Computed values

According to r2SCAN, Cs2LiAgTe4 in I-4m2 has a volume of 36.1 Å³ per atom.
According to r2SCAN, BaSnTeO6 in P312 has a mass density of 5.56 g/cm³ and an atomisation energy per atom of 4.69 eV per atom.
According to r2SCANh, ilmenite AgSbO3 in R-3 has a volume of 13.7 Å³ per atom. When AgSbO3 (Fd-3m) is measured, the volume is 13.44 Å³/atom (298 K, diffraction).
At the r2SCAN level, NbNi6Sb in Pmm2 shows an E_form of -0.15 eV per atom.
At the r2SCAN+rVV10 level, Pd2CuZn in I4/mmm shows an E_form of -0.42 eV per atom.
At the HSE06 level, LiCa2FeN2 in P42/mcm shows a magnetic moment per atom of 0.00 μB per atom.
According to GW (G₀W₀@r2SCAN), NaReO4 in Cmcm (start: r²SCAN) has a calculated E_gap of 7.72 eV.
At the r2SCAN level, BaAl2O4 in Imm2 shows a mass density of 4.14 g/cm³, an energy above the convex hull of competing phases of -22 meV atom⁻¹ and an atomisation energy per atom of 6.26 eV per atom. In the lab, BaAl2O4 (P63) shows a density of 3.99 g/cm³.
According to r2SCAN+U, CsV2F7 in P2/c has a volume of 15.4 Å³ per atom.
At the r2SCAN+D4 level, TeClF5 in P-1 shows a volume of 17.6 Å³ per atom.
At the r2SCAN level, CsBe2H5 in C2 shows a magnetic moment per atom of 0.00 μB per atom.
According to PBE, Co9O in P-3m1 has a maximum magnetic moment on an individual atom of 1.79 Bohr magnetons, a J_s of 1.41 T, an absolute DOS spin polarization at E_F of 59 % and an energy gain of the FM state over the most stable alternative spin configuration of 31 meV per magnetic atom.
According to r2SCAN, Ca2Fe2RuO8 in C2 has a volume of 12.0 Å³ per atom.
According to r2SCAN, Eu3Cr2O7 in I4/mmm has a calculated E_gap of 0.00 eV.
At the r2SCAN level, Sr2FeCuAs2F2 in Pccm shows an E_form of -2.03 eV per atom.
At the r2SCAN+rVV10 level, Zr3Se2Br6 in P-3m1 shows a maximum magnetic moment on an individual atom of 0.18 Bohr magnetons, a J_s of 0.00 T, an absolute DOS spin polarization at E_F of 0.0 % and an energy gain of the FM state over the most stable alternative spin configuration of -4 meV per magnetic atom.
According to r2SCAN, TiCrC2 in P63/mmc has a bulk modulus B_0 of 277 GPa.
At the r2SCAN level, LiNiRh2 in Imm2 shows an E_form of -0.07 eV per atom.
According to r2SCAN, NaGeO2F in Pna21 has a volume of 10.4 Å³ per atom.
At the r2SCAN+D4 level, LuOF in R-3m shows a calculated direct band gap of 5.26 eV.
According to PBE, defect chalcopyrite CdIn2Te4 has an E_form of -0.38 eV per atom.
At the r2SCAN level, Zr4Pd3Sn4 in P-43m shows a calculated E_gap of 0.00 eV.
According to HSE06, Na2CaZn3As4 in Imm2 has a calculated E_gap of 0.19 eV.
According to r2SCAN+rVV10, Gd6OsBi2 in P-62m has a volume of 28.2 Å³ per atom.
According to HSEsol, CdZn3S4 in P-43m has a volume of 20.5 Å³ per atom.
At the HSE06 level, Cs3RbPb4 in Cc shows a calculated direct band gap of 1.05 eV.
According to r2SCAN+U, MnV2O7 in P21/c has a magnetic moment per atom of 0.00 μB per atom.
At the r2SCAN level, NaCuTiSe3 in Cmcm shows a volume of 20.6 Å³ per atom.
According to r2SCAN+rVV10, CsMgFeSeS2 in Cmcm has an E_form of -1.16 eV per atom.
At the r2SCAN level, AcAl2Si2 in I4/mmm shows a magnetic moment per atom of 0.00 μB per atom.
According to r2SCANh, Ca2BiInO6 in R-3 has a magnetic moment per atom of 0.00 μB per atom.
At the HSE06 level, TiI2F2 in I4/mmm shows a calculated E_gap of 0.71 eV.